Compound  Symmetry  System  experimental value  Method  Remark  Result
ZrS2  No. 164  2D sheet, thickness 1 layer  ZrS2 (P-3m1): ionisation energy 6.9 eV (single crystal, (001) face, photoemission threshold)  HSE06@PBE  -  ionization potential (IP) 6.94 eV
Cd2SeTe  No. 156  -  -  HSE06  -  calculated energy band gap 1.10 eV
(110)-oriented RuIr surface  No. 123  t_film = 3.8 Å  -  PBE  -  electronic density of states near the Fermi level (within about 0.2 eV) 1.901 states/eV per atom
In2AlGa3N6  No. 8  -  -  PET-OMat-S+D3(BJ) (machine-learned potential)  -  isotropic aggregate VP 6.723 km/s; transverse sound velocity vt of the polycrystalline aggregate 3.756 km/s; Debye characteristic temperature from elastic data 534.5 K
(010)-oriented PtPd2Hg surface  No. 12  t_film = 5.8 Å  -  PBE  -  mean nearest-neighbour distance 2.730 Å; slab thickness d between the centres of the outermost atoms 4.650 Å; minimum distance between any two atoms 2.694 Å
Mg2Zr3O8  P63mc  -  -  PBE  -  bulk elastic modulus 120 GPa
Al3GaB2P6  No. 6  -  -  SevenNet-0+D3(BJ) (machine-learned potential)  -  Voigt–Reuss–Hill shear modulus 35.43 GPa; Hill-averaged Young's modulus 95.08 GPa; maximum zone-centre phonon frequency ω_max of the modelled cell 606.2 cm^-1; mixing enthalpy with respect to Pm Ga2BP3 and Pm Al2BP3 5.616 meV/atom; Poisson's ratio from the Hill-averaged bulk and shear moduli 0.342; calculated Vickers hardness (empirical relation) 5.350 GPa
cubic Mg2Ge  -  -  -  PBEsol  -  cell volume per atom 21.5 Å³/atom
Sr2NiWO6  No. 87  -  ordered moment 1.9 μB (tetragonal B-site ordered double perovskite, for Ni, 1.5 K, neutron powder diffraction)  PBEsol  -  max. atomic spin moment ms 1.573 μB
(110)-oriented L10 CoNi surface  -  t_film = 5.1 Å  -  LDA  -  surface energy 3.49 J m⁻²
(110)-oriented CuIn4 surface  No. 68  t_film = 11.0 Å  -  LDA  -  electronic density of states near the Fermi level (within about 0.2 eV) 0.383 states/eV per atom
tetragonal SrSnO3  No. 140  -  SrSnO3 (Pnma): volume 13.13 Å³/atom (diffraction)  PBEsol  -  cell volume per atom 13.3 Å³/atom
(11-20)-oriented AlCo surface  No. 187  t_film = 4.1 Å  -  PBEsol  -  work function φ 4.21 eV
(11-20)-oriented 6R-CaSi2 surface  -  t_film = 3.9 Å  -  PBE+D3  -  work function φ 3.79 eV
SiO2  -  slab model of the (100) surface, ≈8 Å thick, O → Se substitution at the outermost O sites  -  PBEsol+D3(BJ)  -  calculated energy band gap 0.00 eV
Sn2Ge7Si7  No. 5  neutral Sn(Si) (next to 1 Ge and 3 Si), 32 atoms per supercell, pure elements as reference  -  PBEsol  doubtful  formation enthalpy 0.29 eV
AlGa2BN4  No. 38  -  -  PET-MAD-S 1.6+D3(BJ) (machine-learned potential)  doubtful: the cell and its end members may not have kept one structure  mixing enthalpy with respect to Amm2 AlB3N4 and Amm2 AlGa3N4 143.6 meV/atom
Ta3Nb2  No. 12  Mo(Ta) (site 2 of 2), substitution level 1/15  -  LDA  -  electronic density of states near the Fermi level (within about 0.4 eV) 1.219 states/eV per atom
AlBNP  Cm  (010) surface, 6.1 Å film  -  PBE  doubtful: it includes the strain energy of another functional's geometry  surface energy 0.61 J m⁻²
(001)-oriented Ti3CN2 surface  No. 139  t_film = 6.4 Å  -  PBEsol  -  work function φ 2.98 eV
(0001)-oriented ScInO3 surface  No. 148  t_film = 14.3 Å  -  r2SCAN  -  mean nearest-neighbour distance 2.069 Å; slab thickness d between the centres of the outermost atoms 12.34 Å; minimum distance between any two atoms 1.987 Å
(101)-oriented Ir2ZnB2 surface  No. 139  t_film = 11.6 Å  -  vdW-DF  -  calculated energy band gap 0.00 eV
LiAg3Pd2H4  No. 38  -  -  PET-MAD-S 1.6 (machine-learned potential)  -  bulk elastic modulus 73 GPa
Ge3H  -  2D sheet, Cl substituted for the outermost H atoms  -  HSE06  -  calculated smallest direct gap 0.995 eV
Si3Ge  No. 115  -  -  r2SCAN  -  Voigt–Reuss–Hill shear modulus 66.15 GPa; Hill-averaged Young's modulus 159.7 GPa; enthalpy of mixing ΔH_mix with respect to pure Fd-3m silicon and Fd-3m germanium 7.832 meV/atom; Poisson's ratio from the Hill-averaged bulk and shear moduli 0.207; isotropic aggregate VP 7.546 km/s; transverse sound velocity vt of the polycrystalline aggregate 4.588 km/s
rhombohedral perovskite CsGeBr3  -  Al(Ge), substitution level 1/7  -  PBEsol  -  substitutional energy -0.39 eV
Cd2Zn2Te3Se  R3m  -  -  LDA  -  E_form -0.36 eV atom⁻¹
Mo3Se2S4  -  sheet  -  GFN1-xTB (tight binding)  -  average two-dimensional elastic modulus E2D 77.77 N/m
Sb2Se3  -  2D sheet  -  HSE06@PBE  -  electron affinity 4.13 eV
LiAg2  P-3m1  (0001) surface, 6.8 Å film  -  PBE  -  mean nearest-neighbour distance 2.733 Å; slab thickness d between the centres of the outermost atoms 4.294 Å; minimum distance between any two atoms 2.733 Å
HfSi2N4  I-42d  -  -  HSE06@PBE  -  calculated energy band gap 4.52 eV
SnSi2Ge3  P3m1  (11-20) surface, 8.2 Å film, hydrogen-capped  -  LDA  doubtful: it includes the strain energy of another functional's geometry  surface energy γ relative to the bulk crystal and gas-phase H2 0.058 J m⁻²